[PBE] Ni2Pt2SiGe3 [Pm], +2% biaxial strain in the (001) plane: calculated E_gap = 0.00 eV
[optB88-vdW] MoZrS4, 2D slab, +1.2% biaxial strain in its plane (remark: doubtful: the gap is so narrow that the bands may be crossed or inverted): calculated E_gap = 0.03 eV
[LDA] ZrHf2S2Se4, 2D slab, +2.25% uniaxial strain in its plane, at right angles to a shortest lattice vector, other dimensions held: calculated E_gap = 0.79 eV
[GW (G0W0 from LDA)] Mo2S3Te [P3m1]: calculated E_gap = 0.85 eV
[PBE] Al2GaInO6 [Cm], -1% uniaxial strain along [100]: calculated E_gap = 2.39 eV
[HSE06] Sn2SSe3 [P3m1]: calculated E_gap = 1.23 eV
[LDA (VWN)] CaCu5-type SrCu5 [P6/mmm], -3% biaxial strain in the (0001) plane: calculated E_gap = 0.00 eV
[PBEsol+U] MnCdCl4, 2D slab, +1.2% biaxial strain in its plane: calculated E_gap = 3.55 eV
[HSE06] SnSi2CGe2 [P3m1], +2% biaxial strain in the (0001) plane: calculated E_gap = 0.00 eV
[r2SCAN] Ru3MoZr2Si3 [Amm2], +1.5% biaxial strain in the (001) plane: calculated E_gap = 0.00 eV
[LDA] BeLiP [P4/nmm], +1.5% biaxial strain in the (001) plane: calculated E_gap = 1.05 eV
[GW (G0W0 from PBE)] boron nitride (BN) [P-6m2], +3% biaxial strain in the (0001) plane, other dimensions held: calculated E_gap = 5.71 eV [measured: unstrained BN (P-6m2): optical gap 6.04 eV (deep-UV cryogenic micro-photoluminescence of the exciton)]
[r2SCAN] InAg [C2/m], -1.2% biaxial strain in the (001) plane: calculated E_gap = 0.00 eV
[WC] HfSiC2 [P3m1], +2.25% shear strain between [1-100] and [0001]: calculated E_gap = 1.00 eV
[WC] Pd2Ge [P63/mmc], at 2.5 GPa: calculated E_gap = 0.00 eV
[PBEsol] CaCu5-type Ni5Y, +2% biaxial strain in the (0001) plane: calculated E_gap = 0.00 eV [measured: unstrained Ni5Y (Haucke compound, P6/mmm): band gap 0 eV (a metal, no gap)]
[HSE03] Ruddlesden–Popper Zr2Ba3O7: calculated E_gap = 4.43 eV
[PBEsol] MgHgSe2 [P3m1], -2.25% uniaxial strain along [1-100], other dimensions held: calculated E_gap = 0.25 eV
[PBE] La4Se3S2O2 [Amm2], at 1 GPa: calculated E_gap = 1.11 eV
[SCAN] tetragonal PTO: calculated E_gap = 2.02 eV
[GW (G0W0 from PBE)] TiSnS4 [P3m1]: calculated E_gap = 1.36 eV
[PBE] Fe2MnNi3B6 [Amm2]: calculated E_gap = 0.00 eV
[HSE06] La2YLuO6 [Pm], -1.6% biaxial strain in the (100) plane: calculated E_gap = 5.57 eV
[PBE] hcp Co [P63/mmc], started as P-3m1: calculated E_gap = 0.00 eV [measured: band gap 0 eV (a metal, no gap)]
[HSE06@PBE] WMoCaSrO8 [I-4], +3% biaxial strain in the (001) plane: calculated E_gap = 5.56 eV
[PBE] hafnium titanate (HfTiO4) [Pmmm], +2.25% shear strain between [100] and [001]: calculated E_gap = 1.88 eV [measured: HfTiO4 (orthorhombic, Pbcn): optical gap 3.42 eV (film, as deposited, indirect allowed transition, XPS Hf:Ti 0.48:0.52, optical absorption)]
[HSE06@PBE] ZrSnPb2S2O4 [I4/m]: calculated E_gap = 1.67 eV
[HSE06] InB2N3 [C2/m] (remark: doubtful: the cells may differ in a second way, such as a distortion that only some of them made, so their differences needn't come from the stated change): calculated E_gap = 1.45 eV
[r2SCAN] aluminum monosulfide (AlS), 2D slab, on the lattice of GaS: calculated E_gap = 2.44 eV
[GW (G0W0 from PBE)] titania (TiO2) [P3221]: calculated E_gap = 5.64 eV [measured: TiO2 (phase not stated): band gap 3.05 eV (at T above 800 K)]
[HSE06] InAlSc8N10 [P2/m], +3% biaxial strain in the (001) plane (remark: doubtful: the step to a band edge, which was taken from another method's bands, may not hold here): calculated E_gap = 1.24 eV
[PBEsol] rock-salt SrS [Fm-3m]: calculated E_gap = 2.39 eV [measured: band gap 4.1 eV (298 K)]